DFT results

Sr₃CrN₃ in P6₃/m, #176, (0001) face, 5.2 Å thick layer by GGA-PBEsol => surface formation energy 0.7 J/m^2
C15 HfV₂, titanium atom occupying a vanadium lattice site, 1 out of 16 by GGA-PBE => substitution energy 0.3 eV
MoTe₄Br in P-1, #2, freestanding sheet, 1L nanosheet by HSE => EA 3.9 eV
Ru₂N in R-3m, #166, (11-20) face, 5.5 Å thick layer by r²SCAN => E_vac − EF 5.6 eV
columbium carbide, film, in (001) orientation,, ~11 Å thick, outermost Nb replaced by Hf by GGA-PBE => mean distance to the closest neighbouring atom 2.206 Å, vertical height h between the lowest and highest atoms 9.055 Å, distance from a substituent to the closest unsubstituted atom of the slab 2.191 Å
TiMoS₂Te₂ in P-6m2, #187, antimony atom occupying a tellurium lattice site, 1 out of 8 by PET-OMat-S (machine-learned potential) (remark: doubtful: it includes the strain energy of another functional's geometry) => substitution energy 1.0 eV
Pb₂SSe in R-3m, #166, (11-20) face, 8.5 Å thick layer by GGA-PBE => valence band maximum below the vacuum level 4.6 eV
lithium hexafluorohafnate in P-31m, #162, (11-20) face, 10.1 Å thick layer by HSE06@PBE => calculated lowest direct bandgap 7.043 eV
LuLaTe₆ in Amm2, #38, freestanding sheet, 1L nanosheet by PBE+D3(BJ) (remark: doubtful) => E_vac − EF 4.8 eV
barium disulfide in C2/c, #15, (010) face, 9.6 Å thick layer by rVV10 => calculated band gap 1.7 eV; vs expt.: BaS2 (C2/c): band gap 2.72 eV (nanostructure, diffuse reflectance)
molybdenum mononitride in I4/mmm, #139, (110) face, 8.0 Å thick layer by GGA-PBEsol (remark: doubtful: it includes the strain energy of another functional's geometry) => surface formation energy 1.9 J/m^2
BiSbSTe₂ in C2/m, #12, freestanding sheet, 1L nanosheet by PBE+D3(BJ) => EA 4.3 eV